Computed values

formula	space group	case	method	remark	calculated band gap E_g [eV]	lab value
SiGe	P3m1	at 1 GPa	GLLB-SC	-	0.73	Si0.5Ge0.5 (alloy, amorphous): optical gap = 1.45 eV (film, hydrogenated a-Si,Ge:H, about 50 at.% Ge, glow discharge, Tauc plot)
L12 Pt3Zn	Pm-3m	-	AM05	-	0.00	-
Al2PAs	P3m1	+3% biaxial strain in the (0001) plane, other dimensions held	GW (G0W0 from PBE)	-	2.13	-
CaNiGeH	P4/nmm	-0.5% biaxial strain in the (100) plane	r²SCAN	-	0.00	-
MgZrHg6	P-6m2	-	r²SCAN	-	0.00	-
alpha-VSO5	-	spins alternating (100) planes	B3LYP	-	3.87	-
Ta3SbS10	Pm	-	HSE06@PBE	doubtful: the step to a band edge, which was taken from another method's bands, may not hold here	0.89	-
Ba2LaRuO6	P-1	-1% uniaxial strain along [100]	PBEsol	doubtful: the gap is so narrow that the bands may be crossed or inverted	0.11	-
MoTeSe	R3m	-	HSE06	-	0.98	-
cubic perovskite BaZrO3	-	-	RPBE	-	3.14	band gap = 5.1 eV (powder, UV-vis diffuse reflectance)
Bi4O4TeSe	Cmmm	+2% uniaxial strain along [010], other dimensions held	PBE	doubtful: the gap is so narrow that the bands may be crossed or inverted	0.13	-
C2Si	P3m1	-	PBE0@PBE	-	2.88	-
ZnSiN2	R3m	+1.2% biaxial strain in the (0001) plane	PBE0@PBE	-	2.78	-
Pb2ZrHfO6	Fm-3m	on the lattice of Pb2ZrTiO6	HSE06	-	3.48	-
In2AlPSb2	P3m1	-	WC	-	0.00	-
ZrSnS4	-	sheet	HSE06	-	1.17	-